Simulation summary

1. GeS (R3m), -3% biaxial strain in the (0001) plane: rev-vdW-DF2 cell parameter a 3.684 Å, unit-cell edge length c 10.27 Å, ρ 4.319 g/cc, average nearest-neighbor distance 2.512 Å, shortest Ge–neighbor distance in the first coordination shell 2.512 Å, distance from Ge to its farthest first-shell neighbor 2.512 Å [expt.: unstrained GeS (amorphous): density = 3.31 g/cm³]
2. ordered Mg0.5Zn0.5HfO3 (R3), -1.6% biaxial strain in the (0001) plane: r2SCAN relative change in the (0001) interplanar spacing 1.285 %
3. ordered Sn0.25Ge0.75S0.5Se0.5 (Pm), +2.4% biaxial strain in the (001) plane: PBE0@PBE calculated bandgap energy 2.13 eV
4. In2GaBSb4 (Pm): PET-OMat-S (machine-learned potential) (remark: without LO-TO splitting) ω_max(Γ) 494 cm-1
5. Ag3PS4 (Pmn21), +2.4% biaxial strain in the (001) plane: SevenNet-0 (machine-learned potential) V/N 22.3 A^3/atom [expt.: unstrained Ag3PS4 (Pmn21): volume = 21.32 Å³/atom (diffraction)]
6. Hf2TiIrSi4 (Pm), -0.75% uniaxial strain along [010]: r2SCAN cell parameter a 5.031 Å, b lattice parameter 3.754 Å, unit-cell edge length c 6.598 Å, ρ 9.459 g/cc, average nearest-neighbor distance 2.500 Å, shortest Ti–neighbor distance in the first coordination shell 2.596 Å
7. BaIrAgIn2 (I4mm): PBE (remark: doubtful: it includes the strain energy of another functional's geometry) formation enthalpy -0.20 eV/atom
8. tetragonal ZrO2, +1.5% shear strain between [001] and [100]: PET-OMat-S (machine-learned potential) (remark: without LO-TO splitting) ω_max(Γ) 622 cm-1 [expt.: unstrained ZrO2 (tetragonal, P42/nmc): highest zone-centre phonon = 648 cm⁻¹ (powder, Raman spectroscopy)]
9. V2C (P-3m1): PBEsol Poisson's ratio ν_H in the Hill approximation 0.325, longitudinal wave speed c_L in a polycrystal 7.788 km/s, polycrystalline shear wave velocity 3.966 km/s, θ_D from the mean sound velocity 602.6 K [expt.: VC0.5 (alloy, orthorhombic, Pbcn): Debye temperature = 490 K (calorimetric)]
10. Nb3V2CN4 (Amm2), +4.5% biaxial strain in the (010) plane: r2SCAN average DOS within approximately ±0.2 eV of the Fermi level 0.410 states/eV per atom, energy relative to the unstrained structure 83.55 meV per atom, average of the two in-plane principal stresses (tension taken as positive) 27.99 GPa
11. LiAgCl2 (R-3m): PET-MAD-S 1.6 (machine-learned potential) incompressibility 39 GPa
12. BiSbSeTe2, sheet: PET-MAD-S 1.6 (machine-learned potential) lowest zone-center optical phonon frequency (negative if imaginary) 37.05 cm-1
13. ScIrSi3 (I4mm): MACE-MPA-0 (machine-learned potential) Voigt–Reuss–Hill shear modulus 39.24 GPa, E_Hill 107.4 GPa, elastic tensor component C11 161.0 GPa, elastic tensor component C12 101.2 GPa, elastic tensor component C13 117.6 GPa, elastic tensor component C33 278.9 GPa
14. Mo2Ru (Fm-3m), at 3 GPa: PBEsol average DOS within approximately ±0.2 eV of the Fermi level 1.060 states/eV per atom, average Fermi velocity 4.513 10⁵ m/s
15. Hf2ZrTiO8 (I-42m), +2% uniaxial strain along [110], other dimensions held: PET-OMAD-S (machine-learned potential) energy relative to the unstrained structure 3.458 meV per atom, stress along the uniaxial loading direction (positive for tension) 5.153 GPa
16. LaScAl2O6 (Imm2), +1% uniaxial strain along [001]: r2SCAN distance from Al to its farthest first-shell neighbor 1.962 Å, mean lateral strain ε_lat -0.256 %
17. RbH (Fm-3m), on the lattice of KH: r2SCAN calculated minimum direct band gap 3.166 eV
18. willemite-II Si3N4, +2.4% uniaxial strain along [111]: RPBE calculated bandgap energy 3.97 eV [expt.: unstrained Si3N4 (amorphous): band gap = 5.0 eV (298 K)]
19. ordered Ge0.25Si0.75O2 (Immm): r2SCAN calculated minimum direct band gap 4.850 eV
20. CuCrO2 (C2/m), +0.8% uniaxial strain along [001]: PBEsol distance from O to its farthest first-shell neighbor 1.974 Å, mean lateral strain ε_lat -0.340 %
21. ordered Sn0.5Si0.5O2 (Cmmm), +2.4% biaxial strain in the (001) plane: r2SCAN+D3(BJ) energy relative to the unstrained structure 14.52 meV per atom, average of the two in-plane principal stresses (tension taken as positive) 10.01 GPa
22. ordered PbZr0.5Hf0.5O3 (Amm2): PBEsol calculated minimum direct band gap 2.151 eV
23. KMnF3 (P4/mmm), on the lattice of KFeF3: HSEsol calculated bandgap energy 3.56 eV
24. SnCd3Se2Te2 (Pm), on the lattice of SnGe3Se2Te2: rev-vdW-DF2 average DOS within approximately ±0.2 eV of the Fermi level 0.247 states/eV per atom